DFT results

Ba2NdSbO6 (R-3) was studied in r²SCAN+D3(BJ) (remark: 4f moments left out), where its net spin moment equals 0.00 Bohr magnetons per atom.

magnesium germanium phosphide (R3̄m) was studied in r²SCAN+D3(BJ), where its atomic volume equals 17.3 A^3/atom.

Within PBEsol, SiGe2N4 (P21/m) (+2% biaxial strain in the (010) plane) (remark: doubtful) is found to have a directional harmonic mean hole mass ⟨1/mh*⟩⁻¹ of 4.180 m_0.

A two-dimensional structure of In₂SeS (-2% in-plane biaxial strain) was studied in HSE03, where its computed direct gap Eg,dir equals 2.540 eV.

Within PET-OMat-S (machine-learned potential), Mg6Zn2CN (P4/mmm) (+0.8% biaxial strain in the (100) plane) is found to have an atomic volume of 16.6 A^3/atom.

LiAu₃O₂ (R3̄m) was studied in LDA, where its heat of formation equals -0.56 eV atom⁻¹.

A two-dimensional structure of WMoS₄ (+0.5% in-plane biaxial strain) was studied in PBE, where its E_vac − E_CBM equals 4.18 eV.

Within LDA, a sheet of ScSbSe2Te is found to have a computed direct gap Eg,dir of 0.869 eV.

PbGe (F-43m) (at 4 GPa) was studied in PW91, where its B0 equals 54 GPa.

Within PBEsol, Ag₃Br₂I (I4/mmm) is found to have a computed band-gap energy of 0.41 eV.

Within r2SCAN, bcc niobium (under 8 GPa) is found to have an atomic volume of 17.2 A^3/atom. As measured, Nb (Im-3m) at ambient pressure has a volume of 18.07 Å³/atom (diffraction).

Within WC, CaF2-type cobalt disilicide (uniaxially strained by -3% along [111]) is found to have an atomic volume of 12.5 A^3/atom. Measurements on unstrained CoSi2 (Fm-3m) find a volume of 12.87 Å³/atom (diffraction).

Co₂GeSi (P2₁) was studied in PET-OMat-S (machine-learned potential), where its atomic volume equals 11.7 A^3/atom.

NaCl-type silver iodide was studied in PBEsol (remark: without LO-TO splitting), where its highest-frequency Γ mode without LO–TO splitting equals 67 1/cm. When AgI (P63mc) is measured, the highest zone-centre phonon is 112 cm⁻¹ (nanostructure, Raman scattering).

Within SevenNet-0 (machine-learned potential), TaIrCoAl (P4mm) is found to have an atomic volume of 13.7 A^3/atom.

Within PBE, antiperovskite Co₃InN is found to have a net spin moment of 0.57 Bohr magnetons per atom.